1. Ca2Pb in Pnma, (100) surface plane, film thickness 7.4 Å: HSEsol calculated minimum direct band gap 0.482 eV [experiment: bulk Ca2Pb (Pnma): band gap = 0.46 eV (temperature dependence of resistivity)]
2. NaCdSbS3 in C2/c, (001) surface plane, film thickness 16.5 Å: HISS calculated minimum direct band gap 3.233 eV
3. LiI in Fm-3m, (110) surface, 4.2 Å film: r2SCAN meta-GGA calculated minimum direct band gap 4.591 eV [experiment: bulk LiI (NaCl structure, Fm-3m): band gap = 6.1 eV]
4. Ga2Te5 in I4/m, (101) surface plane, film thickness 10.3 Å: N12-SX calculated minimum direct band gap 1.682 eV [experiment: Ga2Te5 (I4/m): smallest direct gap = 1.36 eV (film, optical absorption corrected for scattering)]